DFT results

r²SCAN gives monoclinic KLiPdO₂ (C2/m) a me* of 1.50 mₑ.

PET-MAD-S 1.6 (machine-learned potential) predicts that Cs2SbF5 (Cmcm) has a heat of formation of -2.8 eV atom⁻¹.

SOGGA gives orthorhombic KIn₂ (Imma) a heat of formation of -0.1 eV atom⁻¹.

PBEsol gives tetragonal Fr₂SbIBr₄ (I4mm) (remark: doubtful) a me* of 1.38 mₑ.

r²SCAN gives Sn7Ge (I-42m) a heat of formation of 0.2 eV atom⁻¹.

LDA predicts that rhombohedral Zr₂CSb (R3̄m) has a cell volume per atom of 17 Å3/atom.

r²SCAN predicts that rhombohedral NaLi₂BiI₆ (R3) (remark: doubtful) has a me* of 2.35 mₑ.

PBEsol+SOC gives tetragonal CaZn₃In (I4mm) (in the unit cell of BaZn₃In) a density of electronic states g(E) within roughly 0.2 eV on either side of the Fermi level of 0.462 states/eV per atom.

optB86b-vdW predicts that fcc Au has a density of electronic states g(E) within roughly 0.2 eV on either side of the Fermi level of 0.288 states/eV per atom, a mean Fermi velocity ⟨vF⟩ of 13.37 10⁵ m/s, an isotropically averaged Drude plasma energy of 8.870 eV and an orientation-averaged ρλ product of 8.473 10⁻¹⁶ Ω m². Measurements on Au (Fm-3m) find a plasma energy of 9.01 eV (unscreened Drude value).

MACE-MPA-0 (machine-learned potential) gives B2 MnPd (Pm-3m) (+1.2% biaxial strain in the (001) plane) (remark: not the ground state) a lowest zone-centre optic mode frequency (negative when imaginary) of 177.6 cm-1.

BLYP predicts that trigonal BaLuO₆I (P312) ((0001) plane strained biaxially by +3%) has an elastic strain energy of 17.18 meV per atom and an average in-plane normal stress (+ tensile, − compressive) of 5.069 GPa.

N12 predicts that clausthalite (PbSe) (uniaxial strain ε = -2.4% along [111]) has an elastic strain energy of 2.518 meV per atom and an applied uniaxial stress (σ > 0 for tension) of -1.091 GPa.

r²SCAN predicts that trigonal Sr₂CaO₃ (P3̄m1) ((0001) plane strained biaxially by -1%) has a lattice parameter a of 3.534 Å, a length of lattice vector c of 8.819 Å, a density of 4.585 g cm⁻³, an average nearest-neighbor distance of 2.499 Å, a smallest first-neighbour distance of calcium of 2.452 Å and a longest Ca bond length in the first coordination shell of 2.452 Å.

rVV10 predicts that graphite (C) (P6₃/mmc) has a cell volume per atom of 9 Å3/atom. Measurements on it find a volume of 8.82 Å³/atom (diffraction).

MS1 predicts that cubic Hf₃As₄ (I4̄3d) has a density of electronic states g(E) within roughly 0.4 eV on either side of the Fermi level of 0.191 states/eV per atom.

PBEsol+DMFT predicts that Pd7Cu (Fm-3m) has a maximum dynamically screened moment of a d shell in the paramagnetic state of 0.119 μ_B, a max. d-shell μ_inst of 0.708 μ_B and a mass enhancement m*/m of 1.213.